Computed values

compound & space group & method & result & experimental value \\
\hline
CsSmCdSe3 & Cmcm & BLYP & volume 36.4 Å³ per atom & volume = 31.66 Å³/atom (153 K, diffraction) \\
tetragonal Fe2B & I4/mcm & DFT (r2SCAN) & volume 9.1 Å³ per atom & volume = 9.24 Å³/atom (diffraction) \\
Li2In2SiSe6 & Cc & r2SCAN+rVV10 & formation energy -0.89 eV per atom & - \\
beta-potassium hexafluoroaluminate & - & DFT (r2SCAN) & volume 15.0 Å³ per atom & - \\
rock-salt ThN & Fm-3m & vdW-DF3-opt2 & lattice constant a 5.153 Å & a = 5.159 Å (fcc) \\
cubic Laves phase cerium dialuminide & - & DFT (PBE) & elastic constant C33 155 GPa; elastic constant C44 42.6 GPa; elastic constant C66 42.6 GPa & - \\
BiTeCl & P63mc & optB88-vdW & lattice constant a 4.294 Å; lattice constant c 12.610 Å & a = 4.245, c = 12.399 Å (hexagonal layered low-pressure phase, single crystal, single-crystal XRD) \\
KIn(TeO3)2 & Pnma & B3LYP & theoretical band gap 4.72 eV & - \\